Simulation summary

As measured, NaBr (Fm-3m) at ambient pressure has a volume of 26.64 Å³/atom (diffraction).
Q: What does PET-OMAD-S (machine-learned potential) give for rock salt NaBr (space group Fm-3m, cubic) (at 1 GPa)?
A: The volume is 25.0 Å³/atom.

As measured, unstrained MgGeN2 (Pna21) has a density of 4.41 g/cm³ (X-ray density, X-ray powder diffraction).
Task: estimate the PBEsol result for MgGeN2 (space group P3m1) (+0.8% biaxial strain in the (0001) plane).
Answer: lattice constant a 3.235 Å, lattice constant c 5.348 Å, density 4.281 g/cm³, mean distance to the nearest neighbour 1.881 Å, shortest distance from Mg to its first shell of neighbours 1.995 Å and longest distance from Mg to its first shell of neighbours 2.149 Å

Measurements on Tl3TaS4 (I-43m) find a volume of 28.20 Å³/atom (diffraction).
Task: estimate the PBEsol result for Tl3TaS4 (space group I-43m).
Answer: volume 27.4 Å³/atom

Experimentally, Re (P63/mmc) has a volume of 14.71 Å³/atom (diffraction).
Q: What does LDA give for face-centered cubic Re?
A: The volume is 14.4 Å³/atom.

Measurements on CaTe (Fm-3m) at ambient pressure find a volume of 31.93 Å³/atom (diffraction).
Q: What does LDA give for rock salt CaTe (at 6 GPa)?
A: The volume is 27.1 Å³/atom.

Q: What does rev-vdW-DF2 give for ordered InSe0.5S0.5 (space group R3m, rhombohedral)?
A: The bulk modulus is 27 GPa.

Task: estimate the LAK result for ordered Sc0.75Al0.25N (space group I4/mmm, tetragonal).
Answer: theoretical smallest direct gap 0.991 eV

Task: estimate the GW (G0W0@PBE) result for CaCsH3 (space group Pm-3m, cubic).
Answer: theoretical band gap 5.54 eV

Task: estimate the WC result for KO3Br (space group R3m, rhombohedral) (+1.2% equibiaxial strain in (0001)).
Answer: hole mass (harmonic mean over directions) 2.111 m_e

When unstrained Mo (bc cubic, Im-3m) is measured, the density is 10.2 g/cm³ (293 K).
Q: What does PBEsol give for Mo (-1.6% equibiaxial strain in (001))?
A: The density is 10.62 g/cm³, the mean distance to the nearest neighbour is 2.691 Å, the shortest distance from Mo to its first shell of neighbours is 2.691 Å, the longest distance from Mo to its first shell of neighbours is 2.691 Å and the strain normal to the (001) plane is 1.110 %.

Q: What does PBEsol give for Mg2AgAu (space group P4/mmm)?
A: The volume is 17.4 Å³/atom.

Q: What does PBE give for hcp Sc?
A: The density of states within about 0.2 eV of the Fermi level is 2.012 states/eV per atom and the mean Fermi velocity is 2.290 10⁵ m/s.

When unstrained Ga3Ti (I4/mmm) is measured, the volume is 15.75 Å³/atom (diffraction).
Q: What does LDA give for D022-Ga3Ti (+1% equibiaxial strain in (001))?
A: The volume is 15.0 Å³/atom.

Q: What does PET-OMAD-S (machine-learned potential) give for L21 AlAu2Sc?
A: The shear modulus (Hill average) is 25.80 GPa, the Young's modulus (Hill average) is 72.16 GPa, the elastic constant C11 is 139.9 GPa, the elastic constant C12 is 107.7 GPa, the elastic constant C44 is 35.39 GPa and the Poisson's ratio (Hill average) is 0.399.

Experimentally, HfN (Fm-3m) has a volume of 11.53 Å³/atom (diffraction).
Task: estimate the PBEsol result for rock salt HfN.
Answer: volume 11.3 Å³/atom

Experimentally, unstrained Ga (Cmce) has a resistivity of 13.6 μΩ cm (polycrystal, 273 K, handbook value).
Task: estimate the PBEsol result for Ga (space group Cmce) (+0.5% uniaxial strain along [100]) (remark: doubtful: the k-mesh, or the interpolation on it, may be too coarse).
Answer: phonon-limited resistivity at 300 K 13.0 μΩ cm

Task: estimate the PET-OMat-S (machine-learned potential) result for Au (-1% equibiaxial strain in (001)).
Answer: energy relative to the unstrained cell 0.249 meV/atom and mean in-plane stress, positive in tension -0.237 GPa

Q: What does PBE give for ordered CuBr0.25Cl0.75 (space group P-43m, cubic)?
A: The hole mass (harmonic mean over directions) is 0.690 m_e, the shear modulus (Hill average) is 11.24 GPa, the Young's modulus (Hill average) is 31.21 GPa, the highest zone-centre vibration of the computed cell is 219.3 cm⁻¹, the energy of mixing from CuBr and CuCl in the F-43m structure is 2.790 meV/atom and the Poisson's ratio (Hill average) is 0.389.

Measurements on unstrained Al3Sc (Pm-3m) find a density of 3.032 g/cm³ (X-ray density).
Task: estimate the PBEsol result for L12 Al3Sc (-3% equibiaxial strain in (110)).
Answer: density 3.239 g/cm³, mean distance to the nearest neighbour 2.793 Å, shortest distance from Al to its first shell of neighbours 2.793 Å, longest distance from Al to its first shell of neighbours 2.925 Å and strain normal to the (110) plane 1.602 %

Task: estimate the PBEsol result for BeLiSb (space group P4/nmm, tetragonal) (remark: doubtful).
Answer: mean electron mass 0.64 m_e

Q: What does r²SCAN give for fcc La (space group Fm-3m) (remark: doubtful)?
A: The density of states within about 0.2 eV of the Fermi level is 1.907 states/eV per atom and the mean Fermi velocity is 3.937 10⁵ m/s.

Task: estimate the PBEsol result for SrPd2P2 (space group Fmmm).
Answer: bulk modulus 118 GPa

Q: What does EAM (force field) give for Al4PtNi3 (space group Im-3m, cubic)?
A: The volume is 13.4 Å³/atom.

Q: What does optB88-vdW give for gray antimony (Sb) (remark: doubtful)?
A: The density of states within about 0.2 eV of the Fermi level is 0.060 states/eV per atom.